* LiBi$_{4}$Ta$_{3}$O$_{14}$ [No. 15]: r2SCAN ε$_{s}$ 68.7; vs observed: static permittivity 65.1 (polycrystal, 97.6% dense, microwave TE01δ dielectric resonator)
* Pt$_{3}$O$_{4}$ [No. 223], -1.5% [001] uniaxial strain, lateral dimensions fixed: PBEsol theoretical bandgap 0.00 eV
* CdZn$_{2}$STe$_{2}$ [No. 21], +2% isotropic strain within the (001) plane: r2SCAN+SOC theoretical bandgap 0.21 eV
* Ta$_{3}$ZnN [No. 63]: HSE06 DOS within ~0.2 eV of E$_{F}$ 0.272 states/eV per atom